| compound | space group | functional | result | experiment |
|---|---|---|---|---|
| PrTmS₃ | P2₁/m | DFT-r2SCAN | electron mass parallel to the b-axis 0.33 mₑ; electron effective mass at 21° from the a axis 0.53 mₑ; effective mass of electrons at an angle of 3° to [101] 0.57 mₑ | - |
| Ba₂YCu₂InO₇ | P4/mmm | DFT-r2SCAN | electron effective mass in the ab plane 0.64 mₑ | - |
| C₁₃H₁₁N | P2₁ | r2SCAN+rVV10 | electron mass parallel to the b-axis 1.7 mₑ; electron effective mass m* along a direction tilted 2° from the reciprocal axis a* 2.6 mₑ; electron mass 2° off the c-axis 8.9 mₑ | - |
| Na₄Be(NH₂)₆ | Fdd2 | DFT-r2SCAN | conduction-band effective mass along a 0.49 mₑ; electron effective mass along [001] 0.49 mₑ; electron mass parallel to the b-axis 0.51 mₑ | - |
| LiAlSe₂ | Pna2₁ | DFT-r2SCAN | electron effective mass along [001] 0.27 mₑ; electron mass parallel to the b-axis 0.32 mₑ; conduction-band effective mass along a 0.34 mₑ | - |
| Ca2HfO4 | Pbam | DFT-r2SCAN | electron effective mass along [001] 0.46 mₑ; conduction-band effective mass along a 0.84 mₑ; electron mass parallel to the b-axis 1.2 mₑ | - |
| BiTeCl | P6₃mc | r2SCAN+rVV10 | electron effective mass in the ab plane 0.17 mₑ; electron effective mass along [001] 0.89 mₑ | BiTeCl (P63mc): electron mass = 0.2 m_e (doped, in the basal plane, Shubnikov-de Haas oscillations), electron mass = 0.191 m_e (doped, in the basal plane, Shubnikov-de Haas oscillations) |
| C₁₁H₉N₃O₂ | P2₁ | r2SCAN+rVV10 | conduction-band effective mass along a 6.2 mₑ | - |
| K₂Zn₂O₃ | C2/m | DFT-r2SCAN | electron effective mass at 7° from the a axis 0.32 mₑ; electron mass parallel to the b-axis 0.33 mₑ; electron effective mass in a direction tilted 7 degrees from the perpendicular to the ab plane 0.46 mₑ | - |
| Cs3CaPb2Cl9 | P-3m1 | r2SCAN+rVV10 | electron effective mass in the ab plane 0.56 mₑ; electron effective mass along [001] 1.8 mₑ | - |
| Cs₂GeBr₂Cl₄ | I4/mmm | r2SCAN+rVV10 | electron effective mass in the ab plane 0.61 mₑ; electron effective mass along [001] 0.45 mₑ | - |
| K2IBr | R-3m | r2SCAN+rVV10 | electron effective mass in the ab plane 0.38 mₑ; electron effective mass along [001] 0.36 mₑ | - |